formula & space group & system & method & remark & highest Γ-point phonon frequency [cm⁻¹] & observed \\
\hline
TiCo2NiSi2 & Pmc21, #26 & - & PET-OMat-S (machine-learned potential) & without LO-TO splitting & 416 & - \\
In5BN6 & Cm, #8 & - & SevenNet-l3i5 (machine-learned potential) & without LO-TO splitting & 752 & - \\
ZnAl & R-3m & +2% biaxial strain in the (0001) plane & PET-OMAD-S (machine-learned potential) & without LO-TO splitting & 302 & - \\
TiTaO4 & P-4m2, #115 & - & MACE-MPA-0 (machine-learned potential) & without LO-TO splitting & 609 & - \\
ordered Nb0.5Ta0.5N & P-3m1, #164 & - & MACE-MPA-0 (machine-learned potential) & without LO-TO splitting & 496 & - \\
zirconium germanate (ZrGeO4) & I-4m2, #119 & at 6 gigapascals & DFT (PBEsol) & without LO-TO splitting & 754 & ZrGeO4 (I41/a) at ambient pressure: highest zone-centre phonon 802 cm⁻¹ (powder, Raman spectroscopy) \\
2H-tin(IV) sulfide & - & - & PBE+D3(BJ) & without LO-TO splitting & 331 & highest zone-centre phonon 339 cm⁻¹ (single crystal, room-temperature far-infrared reflectivity) \\
ordered Mg0.5Zn0.5O & R-3m, #166 & +2.4% uniaxial strain parallel to [0001] & DFT (PBE) & without LO-TO splitting & 511 & - \\
SiO2 & Imma & +1.6% biaxial strain in the (100) plane & r2SCAN meta-GGA & without LO-TO splitting & 1221 & unstrained SiO2 (P42/mnm): highest zone-centre phonon 966.2 cm⁻¹ (Raman) \\
zirconium ditelluride (ZrTe2) & P-3m1, #164 & (0001) plane strained biaxially by -0.75% & DFT-LDA & without LO-TO splitting & 226 & - \\
molybdenum diselenide (MoSe2) & - & sheet & DFT (PBEsol) & without LO-TO splitting & 355 & - \\
double perovskite Cs2CuBiCl6 & - & - & DFT (PBEsol) & without LO-TO splitting & 268 & - \\